Calculated properties

When the (110) surface of SiO2 (space group I-4) (12.5 Å film) is calculated with DFT-r2SCAN, the E_vac − E_VBM is 8.45 eV. In experiments on SiO2 (amorphous), the ionisation energy is 9.4 eV. We ran MACE-MPA-0 (machine-learned potential) on the (11-20) surface of AlNbN2 (space group R-3m) (8.6 Å film) and found that its specific surface energy is 2.06 J m-2. When CeCu2SiGe (space group I4mm) is calculated with DFT-r2SCAN, the largest local magnetic moment (spin contribution) is 0.831 μB. We ran DFT-PBE on a (001) slab of simple cubic germanium (space group Pm-3m, No. 221) (d_slab = 8.1 Å) and found that its specific surface energy is 0.42 J m-2. When Ge (Fd-3m) is measured, the surface energy is 1.06 J/m² ({111} implied). We ran DFT-PBE on a (11-20) slab of dititanium carbide (space group R-3m, No. 166) (d_slab = 6.2 Å) and found that its E_vac − E_F is 3.14 eV. We ran DFT-PBE on nickeline (NiAs) (space group P63/mmc) and found that its mean atomic volume is 14.5 Å3/atom. Experimentally, it has a volume of 14.07 Å³/atom (diffraction). When Pd2Ni3 (space group C2/m, No. 12) is calculated with MEAM (force field), the Hill-averaged shear modulus G_H is 64.55 GPa and the polycrystalline Young's modulus (Hill) is 173.7 GPa. When WSiC2 (space group P6_3mc, No. 186) is calculated with DFT-PBE, the cell parameter a is 3.107 Å, the c-axis length is 11.28 Å, the D_calc is 8.309 g/cm³, the average nearest-neighbour interatomic distance is 1.944 Å and the minimum nearest-neighbour distance is 1.884 Å. When a neutral F interstitial defect (F_i) in Ga5AlP3As3 (space group Pm, No. 6) (24-atom simulation cell, with respect to the elemental phases) is calculated with DFT-r2SCAN, the formation enthalpy is -1.95 eV. We ran DFT-r2SCAN on a neutral native N interstitial (N_i) in ordered Zr0.25Ti0.75N (space group Cmmm, No. 65) (supercell size: 32 atoms) and found that its density of states within about 0.4 eV of the Fermi energy is 0.374 states/eV per atom. When a (10-10) slab of Ti3CN2 (space group P-3m1, No. 164) (d_slab = 7.9 Å) is calculated with DFT-r2SCAN (remark: doubtful: it includes the strain energy of another functional's geometry), the specific surface energy is 3.19 J m-2. When a neutral vacancy on the C sublattice (V_C) in Ti4HgPbC2 (space group P-6m2, No. 187) (32-atom simulation cell, with respect to the elemental phases) is calculated with MACE-MPA-0 (machine-learned potential), the formation enthalpy is 3.08 eV.